DFT results

With MS2, we obtain for cubic GaAuZr in F-43m a formation energy of -0.6 eV/atom.
Calculations on LiO in C2/m (-3.6% uniaxial strain along [010]) with HSE yield a calculated E_gap of 4.8 eV. In experiments on unstrained LiO (P63/mmc), the optical gap is 3.0 eV (powder, 295 K, UV/Vis diffuse reflectance).
Calculations on La2AgC in R-3m (on the lattice of Y2AgC) with mBEEF yield a density of states N(E) averaged over approximately EF ± 0.2 eV of 0.744 states/eV per atom and an average Fermi velocity of 2.971 10⁵ m/s.
With r²SCAN, we obtain for tetragonal GaCd2CsSe4 in I-42m (remark: without LO-TO splitting) a maximum zone-center phonon frequency (no LO-TO splitting) of 248 1/cm.
Calculations on tetragonal Ni4V3Nb in I4mm with PET-OMat-S (machine-learned potential) yield a Hill shear modulus of 55.22 GPa, a modulus of elasticity (Hill average) of 150.9 GPa, a highest zone-center phonon frequency of the computed cell of 293.4 1/cm, a mixing energy relative to NbNi and VNi in the P4/nmm structure of 25.44 meV atom⁻¹, a νH of 0.366 and a longitudinal wave velocity of the polycrystalline aggregate of 5.784 km/s.
With HSE, we obtain for trigonal Ti6N in P-31m (ε_biax = +1.5% in the (0001) plane, all other strains zero) a lowest zone-centre optic mode frequency (negative when imaginary) of 175.2 1/cm.
With PET-OMAD-S+D3(BJ) (machine-learned potential), we obtain for cubic H in Pa-3 (under 2 GPa) (remark: without LO-TO splitting) a maximum zone-center phonon frequency (no LO-TO splitting) of 4121 1/cm. In the lab, H2 (P63/mmc) at ambient pressure shows a highest zone-centre phonon of 4150 cm⁻¹ (coherent Raman spectroscopy of the Q1(0) vibron).
Calculations on tetragonal Au2SbCuIn2 in P-4m2 with SevenNet-l3i5 (machine-learned potential) (remark: without LO-TO splitting) yield a maximum zone-center phonon frequency (no LO-TO splitting) of 128 1/cm.
With HSE06+BSE, we obtain for triclinic NbTaGa2Ba2O10 in P-1 a binding energy of the lowest zero-momentum exciton of 0.814 eV and a refractive index n at 589 nm with electron-hole interaction of 2.188.
Calculations on rhombohedral Sn9Si in R3m with GGA-PBEsol yield a lowest zone-centre optic mode frequency (negative when imaginary) of 26.01 1/cm.
With r²SCAN, we obtain for trigonal GeSiC in P3m1 (under 12 GPa) a calculated E_gap of 0.0 eV.
Calculations on orthorhombic CoIrMoW in Pmmm ((001) biaxial strain, ε = +1.2%) with r²SCAN yield a density of states N(E) averaged over approximately EF ± 0.2 eV of 0.498 states/eV per atom, an average Fermi velocity of 6.254 10⁵ m/s, a strain energy Es of 6.695 meV atom⁻¹ and an average in-plane stress (tensile positive) of 6.430 GPa.
Calculations on monoclinic GaAl2Zn6V3 in C2/m ((001) biaxial strain, ε = -0.75%) with HSE yield a density of states N(E) averaged over approximately EF ± 0.4 eV of 0.232 states/eV per atom, a strain energy Es of 1.337 meV atom⁻¹ and an average in-plane stress (tensile positive) of -2.144 GPa.
With r²SCAN, we obtain for hexagonal Zn3YAs3 in P6_3/mmc a formation energy of -0.7 eV/atom.
Calculations on monoclinic AgZn2CoMg2 in C2/m with r²SCAN yield a ⟨dNN⟩ (Ag site, 12-fold coordination) of 2.778 angstrom.
Calculations on ZrTiSi2 in Pmn21 with r²SCAN yield an electron-phonon mass enhancement parameter λ of 0.139 and a conduction-electron mean free path at room temperature of 15.19 nm.